Compound	Symmetry	Case	lab value	Functional	Remark	Result
ZrN/HfO2/SiO2 structure (t_HfO2 = 2.3 nm, t_SiO2 = 0.7 nm) whose cap, oxygen, contact and second planes respectively contain 2 Al, 3 vacant site(s), 4 vacant site(s) and 2 O	-	-	-	our DFT code (LDA)	-	threshold voltage 0.315 V; channel charge 5.25 10¹²/cm²; effective work function 4.53 eV; work of separation 6.89 J/m²
ZIF-type Mg MOF with linker position 2 occupied by Cl and both 4 and 5 by H	-	-	-	our DFT code (rVV10)	-	stiffness under even strain 4.56 GPa; static permittivity 2.01; density 0.857 g/cm³
SnS:Na (N_Na = 10^18.8 cm⁻³, T_growth = 300 °C, anion share = 0.7)	-	-	-	our DFT code (r²SCAN)	-	log10 of the holes per cm³ 19.22; acceptor level 0.00141 eV; log10 of the solubility per cm³ 20.11; supersaturation -0.297 eV
YNb3O3	Pm-3m, No. 221	(111) surface, alternate slab termination	-	r²SCAN	-	surface energy 0.90 J/m2
zinc hydroxyfluoride	Pnma, No. 62	-	-	r²SCAN	-	electronic permittivity by r2SCAN 2.76
ThSnCl6	P-6, No. 174	S replacing Cl	-	the study of a defect (r²SCAN+rVV10, against HSE06's band edges, with one trapped carrier's self-interaction removed)	-	defect's formation energy in mid-gap, under the growth that favours it 0.19 eV
CsCl-type RuGa	-	(110) surface	-	PBE	-	work function 4.67 eV
CaRh2Si2	I4/mmm, No. 139	-	-	r²SCAN	-	density 6.04 g/cm³; energy above competing phases -115 meV/atom; cohesive energy 5.51 eV/atom; states at Fermi level 0.28 per eV per atom
orthorhombic silver(I) sulfate	Fddd, No. 70	-	formation enthalpy -716 kJ/mol (298.15 K, evaluated thermochemical table)	r²SCAN	-	energy of formation -0.99 eV/atom
BaRu4B4	P42/n, No. 86	-	-	r²SCAN	-	net moment 0.00 μB/atom
Zn2ScO2N	P-3m1	-	-	HSE06+D3	-	theoretical least direct gap 2.02 eV; density 5.33 g/cm³
HoNiIn2	Cmcm, No. 63	-	-	r²SCAN	4f moments left out	net moment 0.00 μB/atom
PbPtS2	P4212, No. 90	-	-	r²SCAN	-	net moment 0.00 μB/atom
Y2HgS4	P-1	-	-	r²SCAN+rVV10	-	net moment 0.00 μB/atom
SnO, doped with 10^19.56 cm⁻³ Na and 10^19.4 cm⁻³ Pb, grown at 300 °C with anion share 1	-	-	-	VASP (PBEsol with hybrid band edges)	in holes, at the solubility limit	log10 of the doping limit per cm³ 17.48
Be4B6O12Te	I-43m, No. 217	-	-	r²SCAN	-	density 3.59 g/cm³; cohesive energy 6.39 eV/atom
4H-SiC, doped with 10^19.6 cm⁻³ Al, grown at 2200 °C with anion share 1	-	-	-	VASP (PBEsol with hybrid band edges)	-	log10 of the holes per cm³ 17.19; acceptor level 0.354 eV; supersaturation -0.620 eV
HgTaF7	Cmcm	-	-	HSE06	-	theoretical band gap 5.55 eV
nickel digermanide	Fm-3m, No. 225	(111) surface	-	RPBE	-	adsorption energy of H by RPBE 0.27 eV; adsorption energy of CO by RPBE -0.43 eV; adsorption energy of H less that of CO by RPBE 0.70 eV
NaBa2VO5	P21/m, No. 11	-	-	r²SCAN	-	density 4.76 g/cm³; energy above competing phases 14 meV/atom
NaLiBa2H6	Fm-3m	-	-	r²SCAN	-	density 3.71 g/cm³; energy above competing phases 13 meV/atom; cohesive energy 2.62 eV/atom
SrSi2B2O8	Pnma	-	-	r²SCAN	-	energy of formation -3.00 eV/atom
La2RhPt	Pm-3m	-	-	r²SCAN	-	energy of formation -0.92 eV/atom
copper aluminum telluride	Cmmm, No. 65	-	-	r²SCAN	-	volume 28.9 Å³/atom